Simulation summary

At the r2SCAN level, Ce6TaO12 in R-3 shows a volume of 15.2 Å³ per atom.

At the HSE06 level, Sr3Ge2B6O16 in P-1 shows a theoretical least direct gap of 6.68 eV and a theoretical band gap with spin-orbit coupling of 6.56 eV.

According to r2SCAN, tetragonal LaSF in P4/nmm, No. 129 has a formation energy of -3.46 eV per atom.

At the r2SCAN level, hexagonal Ta5Ge3B in P6_3/mcm, No. 193 shows a shear modulus of 123 GPa and a Young's modulus of 310 GPa.

According to r2SCAN, the (31-2) surface of Hf4ZrN4 in C2/m (remark: on (31−2), next to Hf) has a barrier to splitting adsorbed H2 in r2SCAN of 0.11 eV, a transition-state energy for splitting H2 in r2SCAN of -0.14 eV and an energy of H2's fragments side by side in r2SCAN of -0.93 eV.

At the r2SCAN level, the (100) surface of La2Pt3GaSi4 in P-4m2 shows a surface energy of 1.24 J/m².

At the r2SCAN level, tetragonal Zr5BN4 in I4/m, No. 87 (slab: large) shows an adsorption energy of O by r2SCAN of -1.594 eV.

At the r2SCAN+U+rVV10 level, the (20-1) face of monoclinic LiNi3O4 in C2/m, No. 12 shows a surface energy of 1.18 J/m².

At the r2SCAN+rVV10 level, AlTe in P63/mmc shows a bulk modulus of 25 GPa.

According to r2SCAN+U, rhombohedral Cu3Co3Te2O12 in R-3, No. 148 has a shear modulus of 69 GPa and a Young's modulus of 182 GPa.

At the RPBE level, the (123) surface of Ni8ZnSi2 in Immm shows an adsorption energy of N by RPBE of -0.11 eV.

According to r2SCAN+U, monoclinic Ca8HgZnFe6Si16O48 in C2, No. 5 has a formation energy of -2.89 eV per atom.

According to r2SCAN, the (110) face of orthorhombic Ca7Ga3N2 in Cmmm, No. 65 has a work function of 2.91 eV.

According to r2SCAN, Mn3Fe3Cu2 in Pmmm (remark: the magnetic order is undecided) has a largest atomic moment of 3.69 μB, a magnetisation of 1.31 T, a size of the spin polarisation at Fermi level of 49 % and a lead of parallel spins over the best other order of -9 meV per magnetic atom.

Experimentally, NbAs2 (C2/m) has a volume of 18.01 Å³/atom (295 K, diffraction). At the r2SCAN level, monoclinic NbAs2 in C2/m, No. 12 shows a volume of 18.2 Å³ per atom.

According to r2SCAN, the (201) face of monoclinic Ca7Cu16ZnS16 in C2, No. 5 has a surface energy of 0.39 J/m².

According to r2SCANh, trigonal Hf8Ge(CN2)3N10 in P-3m1, No. 164 has a volume of 12.7 Å³ per atom.

At the r2SCAN level, monoclinic KCdB3O6 in C2/c, No. 15 shows a magnetic moment of 0.00 μB per atom.

According to r2SCAN+U, monoclinic CrSn(PO4)2 in P2_1/m, No. 11 has a formation energy of -2.26 eV per atom.

At the r2SCAN level, tetragonal V5Si2B in I4/mcm, No. 140 shows an elongation of the equilibrium shape of 1, a flatness of the equilibrium shape of 1.11, a mean surface energy of the equilibrium shape of 2.71 J/m², a formation energy of a 5 nm particle of -0.381 eV per atom, a sphericity of the equilibrium shape of 0.97 and a share of the equilibrium shape on {001} of 8.3 %.

According to r2SCAN+rVV10, tetragonal Ba4Zn4N in I4/mmm, No. 139 has a shear modulus of 13 GPa and a Young's modulus of 34 GPa.

At the HSE06+D3 level, orthorhombic CuHgInTe3 in C222_1, No. 20 shows a theoretical band gap of 0.81 eV.

At the r2SCAN level, orthorhombic LaInS3 in Pnma, No. 62 shows a volume of 22.2 Å³ per atom.

At the HSE06 with spin-orbit coupling where it matters, at 300 K level, Ag2AlBSe4 in I-4 shows a density-of-states mass of the holes in HSE06 of 1.61 mₑ.